{"compound": "CaNi2AgZn2", "space_group": "P-3m1", "method": "HSE03", "computed band gap E_g [eV]": 0.00}
{"compound": "Au2CuZn4", "space_group": "R-3m", "method": "rev-vdW-DF2", "computed band gap E_g [eV]": 0.00}
{"compound": "ZrVBr6", "space_group": "P-31m", "system": "P = 3 GPa", "method": "HSE06+D3(BJ)", "computed band gap E_g [eV]": 2.20}
{"compound": "TiPt5", "space_group": "Cmmm", "method": "BEEF-vdW", "computed band gap E_g [eV]": 0.00}
{"compound": "CrFe2ScN", "space_group": "P4/mmm", "method": "HSE06", "computed band gap E_g [eV]": 0.00}
{"compound": "Hf2RhAu3", "space_group": "P4mm", "system": "uniaxially strained by +0.5% along [110]", "method": "PBEsol", "computed band gap E_g [eV]": 0.00}
{"compound": "LiSc2NbO6", "space_group": "R3", "method": "evGW@r²SCAN", "computed band gap E_g [eV]": 6.54}
{"compound": "FrCoF6", "space_group": "R-3", "system": "cell parameters taken from FrRhF6", "method": "PBEsol", "computed band gap E_g [eV]": 0.00}
{"compound": "Ga3AsSb2", "space_group": "P3m1", "system": "cell parameters taken from Al3AsSb2", "method": "HSE06", "computed band gap E_g [eV]": 0.00}
{"compound": "In5GaAl2O12", "space_group": "P1", "system": "+3% (100) biaxial strain, out-of-plane dimension fixed", "method": "DD-r²SCANH", "computed band gap E_g [eV]": 3.98}
{"compound": "CSbO3", "space_group": "R-3m", "method": "rVV10", "computed band gap E_g [eV]": 1.58}
{"compound": "TlCu3O2", "space_group": "P2", "system": "at 5 GPa", "method": "mTASK", "computed band gap E_g [eV]": 0.15}
{"compound": "CrF3", "space_group": "R-3c", "method": "LAK", "computed band gap E_g [eV]": 2.51}
{"compound": "ZnCN2", "space_group": "I-42d", "system": "uniaxial strain ∥ [110]: -1.5%, transverse dimensions constant", "measured": "unstrained ZnCN2 (I-42d): band gap 4.32 eV (indirect gap)", "method": "r2SCAN", "computed band gap E_g [eV]": 3.89}
{"compound": "TaTiN2", "space_group": "P31m", "method": "BEEF-vdW", "computed band gap E_g [eV]": 0.00}
{"compound": "NaAgF2", "space_group": "P2_1/m", "system": "uniaxially strained by +2% along [100]", "method": "PBEsol", "computed band gap E_g [eV]": 0.75}
{"compound": "ZrMoS4", "space_group": "Pm", "method": "optB88-vdW", "computed band gap E_g [eV]": 0.00}
{"compound": "Cu2SnTe3", "space_group": "Imm2", "system": "+3% biaxial strain in the (010) plane, other dimensions held", "method": "HSE12s", "remark": "doubtful", "computed band gap E_g [eV]": 0.30}
{"compound": "TiAlCo2", "space_group": "P4/mmm", "method": "PBEsol", "computed band gap E_g [eV]": 0.00}
{"compound": "TiWTaC3", "space_group": "Imm2", "method": "HSEsol", "computed band gap E_g [eV]": 0.00}
{"compound": "NbNiCu2", "space_group": "Pmmn", "method": "HSE06", "computed band gap E_g [eV]": 0.00}
{"compound": "HfNbRuN3", "space_group": "P312", "method": "r²SCAN+rVV10", "computed band gap E_g [eV]": 0.00}
{"compound": "Hf4MoPd", "space_group": "P4/mmm", "system": "on the lattice of Ti4MoPd", "method": "HSE06", "computed band gap E_g [eV]": 0.00}
{"compound": "ordered Cd0.25Zn0.75O", "space_group": "P-4m2", "measured": "Cd0.25Zn0.75O (alloy, P63mc): band gap 2.46 eV (film, near-band-edge luminescence)", "method": "HSE06", "computed band gap E_g [eV]": 1.83}